First-principles data

When the (110) surface of Ta5Mo4Co (P4/mmm) (9.0 Å film) is calculated with hybrid DFT (HSE06), the calculated E$_g$ is 0.00 eV.
We ran DFT (r2SCAN) on Y3Ge2Si2 (P-1) and found that its calculated E$_g$ is 0.00 eV.
When Ta8V8Fe5Co3 (P422) is calculated with HSE12, the calculated E$_g$ is 0.00 eV.
When Ba3SrPd4Te4 (C2) is calculated with hybrid DFT (HSE06), the calculated E$_g$ is 0.96 eV.
We ran hybrid DFT (HSE06) on MgMnZn4Se6 (P-6) and found that its calculated E$_g$ is 1.06 eV.
We ran hybrid DFT (HSE06) on CoCuIn$_3$ (No. 156) and found that its calculated E$_g$ is 0.00 eV.
When InGaSbBi (No. 24) is calculated with hybrid DFT (HSE06), the calculated E$_g$ is 0.00 eV.
When the (1 0 0) surface plane of ZrIrSi (No. 62) (6.5 Å thin film) is calculated with r²SCAN+SOC, the calculated E$_g$ is 0.00 eV. In the lab, bulk ZrIrSi (Pnma) shows a band gap of 0 eV (a metal, no gap).
When V$_2$MoCr (No. 225) is calculated with DFT-PBEsol, the calculated E$_g$ is 0.00 eV.
We ran hybrid DFT (HSE06) on the (11$\bar{2}$0) surface plane of YGaSe$_2$ (No. 166) (8.1 Å thin film) and found that its calculated E$_g$ is 1.76 eV.
We ran hybrid DFT (HSE06) on Pd$_2$AgAuSb$_8$ (No. 139) and found that its calculated E$_g$ is 0.00 eV.
We ran HISS on SnGe$_3$ (No. 148) and found that its calculated E$_g$ is 0.00 eV.
When the (100) surface of Ag8In (I4/mmm) (17.3 Å film) is calculated with HSEsol, the calculated E$_g$ is 0.00 eV.
We ran vdW-DF-cx on the (010) surface of Ru2CuAl3 (Cmmm) (6.2 Å film) and found that its calculated E$_g$ is 0.00 eV.
We ran hybrid DFT (HSE06) on the (11$\bar{2}$0) surface plane of Pb$_2$CdSnSe$_4$ (No. 160) (10.5 Å thin film) and found that its calculated E$_g$ is 1.07 eV.
When KNa3O2 (Imma) is calculated with LMBJ, the calculated E$_g$ is 4.97 eV.
We ran hybrid DFT (HSE06) on the (1 1 0) surface plane of TiNiAg (No. 107) (6.7 Å thin film) and found that its calculated E$_g$ is 0.00 eV.
We ran DFT (r2SCAN) on a (10-10) film of PbSnS$_2$ (around 8 Å thick, {211} surface in the parent cubic setting, substitutional Sr on the outermost Pb sites) and found that its calculated E$_g$ is 0.69 eV.
When the (11$\bar{2}$0) surface plane of CdS (No. 160) (8.2 Å thin film) is calculated with DFT (LDA), the calculated E$_g$ is 1.67 eV. Measurements on bulk CdS (phase not stated) find a band gap of 2.5 eV (macroscopic crystal).
When a (10-11) film of Mn$_3$Sn$_2$ (thickness of about 9 Å, with substitution of the outermost Sn by Pb) is calculated with hybrid DFT (HSE06), the calculated E$_g$ is 0.00 eV.
We ran hybrid DFT (HSE06) on Ir$_4$Zn$_5$ (No. 139) and found that its calculated E$_g$ is 0.00 eV.
We ran DFT (r2SCAN) on the (1 1 0) surface plane of Ca$_2$HgSn (No. 225) (10.7 Å thin film) (remark: doubtful: the gap is so narrow that the bands may be crossed or inverted) and found that its calculated E$_g$ is 0.06 eV.
When TiRu2Pt2Al3 (P4mm) is calculated with r²SCAN+SOC, the calculated E$_g$ is 0.00 eV.
When a (10-10) film of Fe$_3$Ga (thickness of about 13 Å, with substitution of the outermost Fe by Co) is calculated with DFT (r2SCAN), the calculated E$_g$ is 0.00 eV.